{"formula": "AuNCO", "sg": "Cmcm, #63", "xc": "rVV10", "lowest q = 0 optical phonon frequency ν_opt (minus sign if imaginary) [1/cm]": 26.60}
{"formula": "In", "sg": "R-3m, #166", "xc": "RPA@r2SCAN", "remark": "doubtful: it includes the strain energy of another functional's geometry", "ΔE relative to I4/mmm [meV atom⁻¹]": 9.16}
{"formula": "Ga3AlN3Sb", "sg": "R3m, #160", "xc": "SCAN", "computed band-gap energy [eV]": 0.00}
{"formula": "rhombohedral Bi2Te3", "xc": "r2SCAN+D3(BJ)", "lattice parameter a [Å]": 4.393, "c-axis length [Å]": 31.37, "ρ [g/cm3]": 7.607, "mean nearest-neighbor separation [Å]": 3.098, "shortest Bi–neighbor distance in the first coordination shell [Å]": 3.059, "largest Bi–ligand distance in the first coordination shell [Å]": 3.255, "observed": "a = 4.386, c = 30.497 Å (diffraction), density 7.5 g/cm³ (solid at its melting point)"}
{"formula": "LaAuSn", "sg": "F-43m, #216", "xc": "OFR2", "enthalpy of formation [eV atom⁻¹]": -0.93}
{"formula": "CdI2-type VI2", "sg": "P-3m1, #164", "xc": "HSE06+BSE", "exciton binding energy (lowest direct state) [eV]": 2.617, "lowest dipole-allowed exciton energy [eV]": 2.991}
{"formula": "RuAgZn2", "sg": "Fm-3m, #225", "xc": "PET-MAD-S 1.6 (machine-learned potential)", "enthalpy of formation [eV atom⁻¹]": -0.03}
{"formula": "NaAsSe2", "sg": "R-3m, #166", "xc": "optB88-vdW", "computed band-gap energy [eV]": 0.80, "observed": "NaAsSe2 (gamma, monoclinic Pc): band gap 1.87 eV (powder, 300 K, diffuse reflectance)"}